Simulation summary

Q: What does hybrid DFT (HSE06) give for wurtzite cadmium telluride (space group P63mc, No. 186) (applied [11-20]–[1-100] shear of +2.4%)?
A: The calculated smallest direct gap is 1.492 eV, the harmonic mean of the directional hole effective masses is 0.273 mₑ, the E_strained − E_unstrained is 0.870 meV atom⁻¹ and the shearing stress is 0.329 GPa.
In the lab, CdTe (P63mc) shows a band gap of 1.47 eV (film, UV-Vis absorption). In the lab, unstrained CdTe (zincblende, F-43m) shows a hole mass of 0.66 m_e.